DFT results

[vdW-DF-cx] W2IrCo (space group I4/mmm, no. 139): mean density of states in a window of roughly ±0.2 eV centred on E_F = 0.491 states/eV per atom, mean magnitude of the group velocity on the Fermi surface = 6.408 10⁵ m/s
[PBEsol] HfNiSi4 (space group R-3m, no. 166), on the lattice of TiNiSi4 (remark: doubtful): ħω_p,ab = 3.019 eV, unscreened plasma frequency along c = 4.066 eV, product of resistivity and electron mean free path along the c direction = 17.74 10⁻¹⁶ Ω m²
[PET-MAD-S 1.6 (machine-learned potential)] scheelite calcium tungstate, +0.75% biaxial strain in the (001) plane: energy difference ΔE with respect to the unstrained lattice = 0.778 meV per atom, mean biaxial stress (tension positive) = 1.264 GPa
[LDA] γ′-TiNi3: lowest q = 0 optical phonon frequency ν_opt (minus sign if imaginary) = 215.1 cm⁻¹
[PBEsol] HgMoO4 (mercury(II) molybdate) (space group C2/c, no. 15), +1.2% biaxial strain in the (100) plane (remark: without LO-TO splitting): top zone-centre optical mode = 915 cm⁻¹
[HSE06] Sc2HfIn3 (space group P4/mmm): average volume per atom = 22.0 Å³/atom
[PBEsol] TaNbWAg3 (space group Pm): calculated electronic band gap = 0.00 eV
[MS-PBEl] B2 nickel monoaluminide: average volume per atom = 11.8 Å³/atom [observed: volume 11.96 Å³/atom (diffraction)]
[HSE12s] ZrPdAgSn (space group F-43m, no. 216): elastic stiffness constant C44 = 66.76 GPa, Hill-averaged Poisson ratio = 0.413
[HSE06] Cd3Zn2Se2Te3 (space group R3m, no. 160): calculated electronic band gap = 1.21 eV
[AM05] half-Heusler lithium zinc phosphide: calculated electronic band gap = 1.26 eV [observed: band gap 2.04 eV (direct)]
[rev-vdW-DF2] CaClAt (space group P4/nmm, no. 129): average volume per atom = 30.1 Å³/atom
[LDA] In3TeS2 (space group C2/m, no. 12): calculated electronic band gap = 0.49 eV
[HSE06] TiPtPd (space group P4/nmm, no. 129): lowest q = 0 optical phonon frequency ν_opt (minus sign if imaginary) = 76.02 cm⁻¹
[HSE06] CsTlIn2Br4 (space group P2/m, no. 10): calculated direct gap E_g,dir = 2.894 eV
[r2SCAN] RuRh2Pt (space group I-4m2): enthalpy of formation = 0.01 eV atom⁻¹